Computed values

1. tetragonal Pd4Se (space group P-42_1c), uniaxial strain ε = +0.5% along [001]: SevenNet-0 (machine-learned potential) volume 16.3 Å³/atom
2. NbCrGe (space group P-62m), +1.5% uniaxial strain along [0001]: PBEsol volume 14.4 Å³/atom
3. tetragonal Be12Hf (space group I4/mmm): PET-OMat-S (machine-learned potential) volume 9.0 Å³/atom
4. tetragonal Ta2Si3C5 (space group I-4m2), -0.8% equibiaxial strain in (001): PBEsol volume 11.8 Å³/atom
5. trigonal HfTi2N3 (space group P-3m1), +0.8% equibiaxial strain in (11-20): MACE-MPA-0 (machine-learned potential) volume 10.4 Å³/atom
6. orthorhombic Sc3Co2Ge3 (space group Cmcm), -2% equibiaxial strain in (001): PBEsol volume 15.6 Å³/atom; vs experiment: unstrained Sc3Co2Ge3 (Cmcm): volume 16.76 Å³/atom (diffraction)
7. trigonal Sr2H3I (space group P-3m1), uniaxial strain ε = +1% along [1-100]: LDA volume 18.3 Å³/atom
8. Mg2Zn2S3Se (space group P3m1), +0.8% biaxial strain in the (0001) plane: SevenNet-l3i5+D3(BJ) (machine-learned potential) volume 21.9 Å³/atom
9. cubic ZrCd2 (space group Fd-3m): PBEsol volume 20.9 Å³/atom
10. PtPd3Ni2Si3 (space group Amm2), +1% uniaxial strain along [001]: PBEsol volume 13.0 Å³/atom
11. Ru2Co2CuAl3 (space group P2/m), -1.5% biaxial strain in the (001) plane: SevenNet-0 (machine-learned potential) volume 12.6 Å³/atom
12. rhombohedral gallium iron oxide (FeGaO3) (space group R32): PBEsol (remark: not the ground state) volume 9.9 Å³/atom